Simulation summary

## cotunnite-type CaH2(010) surface, 5.3 Å thin film
SCAN results
electron affinity (EA): 0.8 eV

## intermetallic AuAgAl(11-20) surface (space group No. 160), 7.4 Å thin film
GGA-PBE results
N(E) within ~0.2 eV of E_F: 0.306 states/eV per atom

## cubic K2PtBr6 (space group Fm-3m)
r2SCAN meta-GGA results
volume: 31 A^3/atom
lab value: volume = 30.80 Å³/atom (diffraction)

## indium gallium aluminum arsenide (InGaAl3As5) (space group No. 44), (100) slab, 8.1 Å thin film
GGA-PBEsol results
ionization potential: 5.1 eV

## lithium copper oxide (Li2CuO2) (space group No. 71), (010) slab, 7.4 Å thin film
GGA-PBE results
surface energy per unit area: 0.7 J/m²

## intermetallic NbNiAl2(100) surface (space group No. 119), 5.7 Å thin film
GGA-PBE results
work function φ: 4.4 eV

## TaPbS2 (space group P-6m2)
GGA-PBE results
volume: 22 A^3/atom

## 2H-TaS2 (space group No. 194), 2D form, 3-layer
PBE+D3(BJ) results
mean nearest-neighbour (NN) spacing: 2.468 Å
thickness t measured between outermost atomic centres: 15.19 Å
average spacing between adjacent layers: 6.025 Å

## VSe2, Nb substituting for V in a sheet, under +1.5% of biaxial strain in its plane, 25% Nb
RPBE results
remark: not the ground state
N(E) within ~0.4 eV of E_F: 0.550 states/eV per atom
DOS spin polarization near E_F: 7.55 %

## TiIrSi2 (space group P21/m), (001) surface, 18.1 Å film
r2SCAN meta-GGA results
N(E) within ~0.2 eV of E_F: 0.477 states/eV per atom

## PtPdTe2Se2 (space group P3m1), neutral Pd interstitial, 36-atom cell, from the pure elements
PET-OMat-S (machine-learned potential) results
defect formation energy: 0.1 eV

## TiSiC2 (space group No. 186)
GGA-PBEsol results
remark: doubtful
hole effective mass m_h* harmonically averaged over directions: 1.576 m₀

## intermetallic PtNi4(100) surface (space group No. 12), 10.8 Å thin film
RPBE results
remark: doubtful: it includes the strain energy of another functional's geometry
surface energy per unit area: 2.0 J/m²

## ZrSi2GeO8 (space group No. 10)
GGA-PBE results
conduction-band effective mass: 0.63 m₀

## hafnium zirconium tantalum selenide (Hf2ZrTaSe8) (space group No. 12), 2D form, 1-layer
PBE+D3(BJ) results
cleaving energy: 0.5 J/m²

## intermetallic NiAl7 (space group No. 12), neutral carbon interstitial defect, pure-element reservoirs, 32-atom supercell
MACE-MPA-0 (machine-learned potential) results
defect formation energy: 0.9 eV

## BaZnPF (space group P4/nmm), (100) surface, 8.3 Å film
vdW-DF2 results
surface energy per unit area: 0.7 J/m²

## intermetallic LiAuSn, slab model of the (10-10) surface, approx. thickness 8 Å, Sb instead of the outermost Sn
GGA-PBE results
mean nearest-neighbour (NN) spacing: 2.767 Å
thickness t measured between outermost atomic centres: 6.790 Å
nearest-neighbour distance from a substitution site to the rest of the slab: 2.734 Å

## GaAl5P2As4 (space group No. 8)
GGA-PBE results
longitudinal wave velocity of the polycrystalline aggregate: 6.077 km s⁻¹
aggregate shear-wave velocity V_S: 3.499 km s⁻¹
Debye temperature from elastic wave velocities: 409.0 K

## Sb2S3 (space group No. 12), 2D form, 2-layer
PBE+D3(BJ) results
mean nearest-neighbour (NN) spacing: 2.504 Å
thickness t measured between outermost atomic centres: 15.66 Å
average spacing between adjacent layers: 9.021 Å

## HfTiGe2O8 (space group No. 2)
DFT-LDA results
remark: doubtful: it includes the strain energy of another functional's geometry
alloy formation enthalpy from the P21/c parent compounds TiGeO4 and HfGeO4: 7.305 meV/atom

## TaW2N3 (space group P-6m2), neutral Ta vacancy, 24-atom cell
GGA-PBE results
N(E) within ~0.4 eV of E_F: 0.319 states/eV per atom

## NiAs-type CrTe
MACE-MPA-0 (machine-learned potential) results
volume: 23 A^3/atom
lab value: volume = 21.31 Å³/atom (diffraction)

## intermetallic CoPd, slab model of the (001) surface, ~9 Å thick ({311} of the parent cubic lattice), outermost Pd replaced by Pt
DFT-LDA results
work function φ: 5.6 eV